Formula  Space group  System  measured  Method  Result
tetragonal Cr2Th3N6  No. 139  (107) slab  -  DFT (r2SCAN)  work function Φ 3.24 eV
rhombohedral Sr2LaIrO6  No. 148  -  -  DFT (r2SCAN)  formation enthalpy -2.50 eV atom⁻¹
tetragonal Th2SiN2  No. 139  -  -  DFT (r2SCAN)  bulk modulus B 75 GPa
orthorhombic CaGe  No. 63  -  -  revTPSS  V/N 24.4 A^3/atom
orthorhombic MgGa2GeN4  No. 31  -  -  hybrid DFT (HSE06)  theoretical band-gap energy 3.68 eV
rhombohedral Fe3Si2  No. 166  -  -  DFT (r2SCAN)  net magnetic moment μ 0.00 μB/atom
MgP2  Pna21  -  -  diffusion Monte Carlo on cohesion (with LDA's fixed nodes, against r²SCAN)  DMC correction to E_coh -0.11 eV atom⁻¹
TiNiH3  Cmcm  -  -  DFT (r2SCAN)  formation enthalpy -0.35 eV atom⁻¹
cubic BaPtGe  No. 198  -  -  DFT (r2SCAN)  mass density 8.59 g/cc; decomposition energy (negative if stable) -177 meV per atom; energy of cohesion 4.88 eV atom⁻¹; DOS at the Fermi level 0.20 per eV per atom
Li4WO5  I4  -  Li4WO5 (P-1): optical gap 4.12 eV (powder, absorption onset in UV-Vis diffuse reflectance)  hybrid DFT (HSE06)  theoretical band-gap energy 4.76 eV
hexagonal Ti2IrAl3  No. 194  -  -  DFT (r2SCAN)  shear elastic modulus 93 GPa; Young's modulus 232 GPa
orthorhombic sodium uranate(V)  No. 62  -  -  hybrid DFT (HSE06)  theoretical lowest direct bandgap 3.77 eV